Simulation summary

* In2Al3P2As3 in Imm2, (100) slab, film thickness 8.1 Å: r²SCAN+D4 calculated smallest direct gap 1.692 eV
* In3Ga2As4Sb in Cm, (010) slab, film thickness 6.4 Å: GGA-PBEsol calculated smallest direct gap 0.590 eV
* alpha-GaBr2: HSEsol calculated smallest direct gap 3.956 eV
* Rb2ZrCl4Br2 in C2/m: HSE calculated smallest direct gap 4.550 eV [lab value: Rb2ZrCl4Br2 (alloy, Fm-3m): optical gap 3.78 eV (optical band gap)]
* AgAlS2 in Pna21, (100) slab, film thickness 6.6 Å: HSE calculated smallest direct gap 3.193 eV [lab value: bulk AgAlS2 (chalcopyrite, I-42d): band gap 3.13 eV]
* Hf2TiO6 in P42/mnm, (001) surface, 18.7 Å film: HISS calculated smallest direct gap 4.768 eV
* Sc3Ga2N5, slab model of the (001) surface, thickness ≈ 8 Å, indexed as {110} in the underlying cubic cell: HISS+SOC calculated smallest direct gap 1.380 eV
* Tl2CO3 in C2/m: r²SCAN calculated smallest direct gap 3.498 eV
* RbIF, slab model of the (101) surface, thickness: approx. 8 Å, indexing: ordered cell, substitution: Na for outermost Rb: optB88-vdW calculated smallest direct gap 1.381 eV
* layered perovskite K2ZnF4, (001) slab, film thickness 13.0 Å: r²SCAN+D3(BJ) calculated smallest direct gap 6.300 eV
* CaAgSb in Pnma, (010) slab, film thickness 6.8 Å: HSE calculated smallest direct gap 0.872 eV
* Cd4ZnS4Te in I-4m2: HSE calculated smallest direct gap 1.403 eV
* SrZnOTe in Cmc21: HISS calculated smallest direct gap 3.186 eV, hole mass (harmonic mean over directions) 0.376 m_e
* HgB2C8N8 in P-3m1, free-standing 2D crystal, 1-layer slab: HSE12+SOC calculated smallest direct gap 6.910 eV
* RbK4F5, (110) film, about 11 Å thick ({321} on the underlying cubic axes), with Cs for the outermost K: HSE calculated smallest direct gap 5.858 eV
* ScIn3AlN5 in Imm2, (100) slab, film thickness 6.9 Å: HSE03 calculated smallest direct gap 1.470 eV
* Ca2Ti2SnO8 in C2/m: r²SCAN calculated smallest direct gap 3.580 eV
* K2NiF4-type Ca2SiO4, (100) slab, film thickness 5.3 Å: HSE calculated smallest direct gap 3.852 eV
* Sr2HgAsSb in Cmc21: HSEsol calculated smallest direct gap 0.380 eV
* MgCd2SSe2 in Cmc21: r²SCAN calculated smallest direct gap 1.975 eV
* SrY2F8 in C2: GLLB-SC calculated smallest direct gap 12.04 eV
* CdSnSb2 in I-42d, (110) slab, film thickness 9.2 Å: HISS+SOC calculated smallest direct gap 1.214 eV
* In2Ga3P2Sb3 in Cm: HISS+SOC calculated smallest direct gap 0.834 eV
* InAl2As3 in Cc, (010) slab, film thickness 18.5 Å: SOGGA calculated smallest direct gap 1.279 eV
* LiCl, slab model of the (110) surface, thickness ~12 Å, Na replacing the outermost Li atoms: GGA-PBEsol calculated smallest direct gap 3.392 eV
* RbK2I3 in P-3m1: r²SCAN+rVV10+SOC calculated smallest direct gap 4.056 eV
* Cu2HfS2Se in C2/m, (100) slab, film thickness 9.2 Å: HSE12 calculated smallest direct gap 2.331 eV
* RhTaO4 in P2/c, (001) surface, 10.2 Å film: HSE calculated smallest direct gap 2.358 eV
* Cd2ZnS3 in Pmn21, (010) slab, film thickness 12.1 Å: GAM calculated smallest direct gap 1.977 eV
* Al6AsSb5 in C2: HSE12 calculated smallest direct gap 1.927 eV, hole mass (harmonic mean over directions) 0.211 m_e
* LaTaO4 in I41/a, (001) surface, 5.7 Å film: HSE calculated smallest direct gap 5.994 eV
* MgPbF6 in R-3: HSE12 calculated smallest direct gap 6.110 eV